formula, space group, functional, remark, Pugh's ratio B/G, vl [km s⁻¹], shear sound velocity [km s⁻¹], average speed of sound [km s⁻¹], ΘD [K], theoretical minimum κL [W/m·K], lab value
orthorhombic GdScO₃, -, r²SCAN, -, 2.00, 6.67, 3.65, 4.07, 522, 1.4, "longitudinal speed of sound 6.567 km/s, transverse speed of sound 3.55 km/s (averaged as for a polycrystal, from the elastic constants)"
rhombohedral Zr₃Co₈Pt, R3m, r²SCAN, "metallic, and in good metals electrons carry most of the heat", 2.95, 5.17, 2.50, 2.81, 350, 0.99, -
cubic In₂Sn₂O₇, Fd3̄m, r²SCAN, -, 2.31, 6.41, 3.36, 3.75, 486, 1.4, -
rhombohedral MgAu₃Zn₃, R3̄, r²SCAN, "metallic, and in good metals electrons carry most of the heat", 3.00, 3.65, 1.75, 1.97, 227, 0.60, -
cubic YNiCuIn, F4̄3m, r²SCAN, "metallic, and in good metals electrons carry most of the heat", 3.31, 4.30, 2.00, 2.25, 258, 0.69, -
Ag3BeF5, I4/mcm, r²SCAN, -, 5.04, 3.79, 1.50, 1.70, 218, 0.70, -
GaSnTe, R-3m, r2SCAN+rVV10, "metallic, and in good metals electrons carry most of the heat", 1.78, 3.02, 1.71, 1.90, 178, 0.35, -
hexagonal V₂Se₃S, P6̄m2, r2SCAN+rVV10, "metallic, and in good metals electrons carry most of the heat", 1.77, 3.88, 2.20, 2.45, 269, 0.63, -
monoclinic LiHgNpO₅, C2/c, r²SCAN, -, 2.73, 3.31, 1.64, 1.85, 224, 0.61, -
YNiRh4Ga2, P4/mmm, r²SCAN, "metallic, and in good metals electrons carry most of the heat", 2.58, 5.25, 2.65, 2.98, 362, 0.98, -
Ta3S5, P1, r²SCAN, -, 1.43, 4.86, 2.93, 3.24, 367, 0.86, -
hexagonal LaMgPt, P6̄2m, r²SCAN, "metallic, and in good metals electrons carry most of the heat", 3.01, 3.60, 1.73, 1.94, 202, 0.48, -
rhombohedral Ag₆PdF₁₂, R3̄, r²SCAN, "metallic, and in good metals electrons carry most of the heat", 5.50, 3.73, 1.43, 1.62, 197, 0.61, -
tetragonal VNiIrGa, I4̄m2, r²SCAN, "metallic, and in good metals electrons carry most of the heat", 2.90, 5.32, 2.59, 2.91, 369, 1.1, -
monoclinic Pd₂GeO₆, C2/m, r2SCAN+rVV10, -, 1.61, 5.01, 2.92, 3.24, 431, 1.2, -
trigonal Pd₃PtIn₂Te₆, P3̄m1, r2SCAN+rVV10, "metallic, and in good metals electrons carry most of the heat", 2.14, 3.15, 1.69, 1.89, 193, 0.43, -
tetragonal Sr₂Pt₄AuIn₃, P4̄m2, r²SCAN, "metallic, and in good metals electrons carry most of the heat", 4.56, 3.30, 1.36, 1.54, 162, 0.42, -
monoclinic Li₃Ni₂SbO₆, C2/m, r2SCAN+U, -, 1.72, 6.42, 3.68, 4.08, 577, 1.7, -
hexagonal Cs₂Ni₃S₄, P6₃/mmc, r2SCAN+rVV10, -, 4.41, 3.08, 1.28, 1.45, 149, 0.37, -
monoclinic Ni₂Au₂Zn₃, C2/m, r²SCAN, "metallic, and in good metals electrons carry most of the heat", 3.76, 4.06, 1.80, 2.03, 252, 0.74, -
tetragonal MgInSn₂, P4/mmm, r²SCAN, "metallic, and in good metals electrons carry most of the heat", 5.25, 3.05, 1.19, 1.35, 137, 0.35, -
NiPdSn, P21/m, r²SCAN, "metallic, and in good metals electrons carry most of the heat", 3.51, 4.38, 1.99, 2.25, 267, 0.74, -
MnGeO4, I41md, r2SCAN+U, -, 1.77, 8.77, 4.98, 5.53, 783, 2.4, -
monoclinic HfGe₂O₆, C2/c, r²SCAN, -, 1.83, 5.31, 2.99, 3.33, 411, 1.1, -
tetragonal Mg₅NiZn₄, P4/mmm, r²SCAN, "metallic, and in good metals electrons carry most of the heat", 2.23, 4.81, 2.55, 2.85, 333, 0.85, -
orthorhombic BaCaZn₃, Cmcm, r²SCAN, "metallic, and in good metals electrons carry most of the heat", 3.79, 3.10, 1.37, 1.54, 152, 0.36, -
orthorhombic Ba₂LaInTe₅, Cmc2₁, r2SCAN+rVV10, -, 1.86, 3.07, 1.72, 1.91, 170, 0.32, -
tetragonal Nb₄GeB, P4/mcc, r²SCAN, "metallic, and in good metals electrons carry most of the heat", 1.63, 6.75, 3.92, 4.35, 521, 1.3, -
millerite-type NiSe, -, r²SCAN, "metallic, and in good metals electrons carry most of the heat", 1.44, 4.47, 2.69, 2.97, 351, 0.86, -
orthorhombic YMoSi, Pnma, r²SCAN, "metallic, and in good metals electrons carry most of the heat", 1.64, 6.01, 3.49, 3.87, 431, 1.0, -
tetragonal AlIrO₄, I4₁md, r²SCAN, -, 1.95, 7.25, 4.00, 4.46, 622, 1.9, -
cubic Mg₃As₂, Ia3̄, r²SCAN, -, 1.77, 5.52, 3.14, 3.49, 362, 0.80, -